{"formula": "tetragonal Ca2H2BrI", "sg": "P4mm, #99", "xc": "DFT-r2SCAN", "remark": "doubtful", "hole eff. mass (directional harmonic avg.) [m0]": 0.835}
{"formula": "Au2GaSb", "sg": "R3m", "xc": "DFT-r2SCAN", "DOS near EF (about ±0.2 eV) [states/eV per atom]": 0.341, "avg. Fermi velocity vF [10⁵ m/s]": 10.49, "direction-averaged Drude plasma frequency [eV]": 7.142, "unscreened plasma energy in the basal plane [eV]": 7.325, "Drude plasma energy ħω_p along the c axis [eV]": 6.761, "directionally averaged resistivity–mean free path product [10⁻¹⁶ Ω m²]": 10.91}
{"formula": "chalcopyrite zinc germanium phosphide", "sg": "I-42d, #122", "case": "+1% biaxial strain in the (110) plane", "xc": "DFT-PBEsol", "E_strain [meV/atom]": 2.190, "average in-plane stress (σxx + σyy)/2 (tensile > 0) [GPa]": 1.761}
{"formula": "hexagonal InSnSb", "sg": "P6_3mc, #186", "xc": "DFT-PBEsol", "remark": "doubtful", "DOS near EF (about ±0.2 eV) [states/eV per atom]": 0.423}
{"formula": "chalcopyrite silver aluminum sulfide", "sg": "I-42d, #122", "case": "+2.4% biaxial strain in the (110) plane", "xc": "DD-RSH-CAM", "calculated bandgap [eV]": 3.58, "measured": "unstrained AgAlS2 (I-42d): band gap = 3.13 eV (single crystal, room-temperature gap)"}
{"formula": "orthorhombic MgHgZnTe3", "sg": "Pmm2, #25", "xc": "TM", "remark": "doubtful: it includes the strain energy of another functional's geometry", "formation energy [eV/atom]": -0.40}
{"formula": "ScInAlN3", "sg": "P3m1", "case": "-2.25% uniaxial strain along [1-100]", "xc": "PET-MAD-S 1.6 (machine-learned potential)", "E_strain [meV/atom]": 6.172, "axial stress under uniaxial loading (tensile positive) [GPa]": -8.385}
{"formula": "hexagonal Ti4AuAsO2", "sg": "P-6m2, #187", "xc": "DFT-PBEsol", "minimum optical phonon frequency ω_min at the Γ point (imaginary modes negative) [cm^-1]": 83.82, "phonon resistivity ρph perpendicular to c at T = 300 K [μΩ cm]": 70.99, "300 K lattice-scattering resistivity along c [μΩ cm]": 122.8, "λe-ph": 0.463, "electronic mean free path ℓ at 300 K [nm]": 3.477}
{"formula": "monoclinic Be2Zn2TeSe3", "sg": "Pm, #6", "case": "-2% biaxial strain in the (100) plane", "xc": "HSE12", "calculated bandgap [eV]": 2.51}
{"formula": "HfTaSe2Te2", "sg": "P2/m", "xc": "LDA (VWN)", "DOS near EF (about ±0.2 eV) [states/eV per atom]": 0.477}
{"formula": "tetragonal ordered Mg0.2Cd0.8Se", "sg": "I-4m2, #119", "xc": "optB86b-vdW", "formation energy [eV/atom]": -0.70}
{"formula": "rhombohedral CdBi4Sb4Se", "sg": "R3m, #160", "case": "on the lattice of CdIn4Sb4Se", "xc": "DFT-r2SCAN", "minimum optical phonon frequency ω_min at the Γ point (imaginary modes negative) [cm^-1]": -35.34}